DFT results

1. CaMg₂As₂ [P-3m1, no. 164]: HSE06 hybrid DFT volume 23.3 Å³/atom; vs measured: volume 23.26 Å³/atom (diffraction)
2. α-MnMoO4 [C2/m]: HSE06 hybrid DFT volume 14.4 Å³/atom; vs measured: volume 14.23 Å³/atom (diffraction)
3. dolomite CaMg(CO3)2 [R-3]: r²SCAN+rVV10 volume 10.5 Å³/atom; vs measured: volume 10.69 Å³/atom (diffraction)
4. La₄Pd₃Pb₄ [R3, no. 146]: r2SCAN meta-GGA volume 28.3 Å³/atom
5. CuCd2GaTe4 [I-42m]: r²SCAN+rVV10 volume 30.6 Å³/atom
6. yttrium oxytelluride [P-3m1, no. 164]: r2SCAN meta-GGA volume 19.0 Å³/atom
7. NiZn₃ [I4/mmm, no. 139]: r2SCAN meta-GGA volume 12.6 Å³/atom
8. CsCu₂I₃ [Cmcm, no. 63]: r²SCAN+rVV10 volume 33.9 Å³/atom; vs measured: volume 34.94 Å³/atom (diffraction)
9. CrZrSe₄ [P3m1, no. 156]: r²SCAN+rVV10 volume 23.5 Å³/atom
10. Ag₅Zn₄Al [P4/mmm, no. 123]: r2SCAN meta-GGA volume 15.6 Å³/atom
11. SrFe₂Ge₂ [C2/m, no. 12]: r2SCAN meta-GGA volume 18.7 Å³/atom
12. LiCu₂ [Immm, no. 71]: r2SCAN meta-GGA volume 11.8 Å³/atom
13. GST427 [R-3m, no. 166]: r²SCAN+rVV10 volume 28.7 Å³/atom
14. double perovskite strontium aluminum tantalate [Fm-3m, no. 225]: r2SCAN meta-GGA volume 11.8 Å³/atom
15. HfMoSb₄ [Cm, no. 8]: PBE0 volume 22.6 Å³/atom
16. LiSiB [F-43m, no. 216]: r2SCAN meta-GGA volume 11.1 Å³/atom
17. Sc4SiS3 [I4/mmm]: r2SCAN meta-GGA volume 18.4 Å³/atom
18. HfSnO₄ [P2/c, no. 13]: r2SCAN meta-GGA volume 12.1 Å³/atom
19. Hf₆Fe₅Cu [Immm, no. 71]: r2SCAN meta-GGA volume 15.7 Å³/atom
20. CuAu-type NiPt: OFR2 volume 12.9 Å³/atom
21. V₃Se₄ [C2/m, no. 12], no spin: r2SCAN meta-GGA volume 17.5 Å³/atom; vs measured: V3Se4 (C2/m): volume 18.24 Å³/atom (diffraction)
22. potassium dioxide [Immm, no. 71]: r2SCAN meta-GGA volume 16.8 Å³/atom; vs measured: KO2 (I4/mmm): volume 18.16 Å³/atom (diffraction)
23. SnVO₄ [I4₁md, no. 109]: r²SCAN+U volume 11.0 Å³/atom
24. Na₆(PO₄)₂·H₂O [C2/c, no. 15]: r²SCAN+rVV10 volume 10.9 Å³/atom; vs measured: volume 11.35 Å³/atom (diffraction)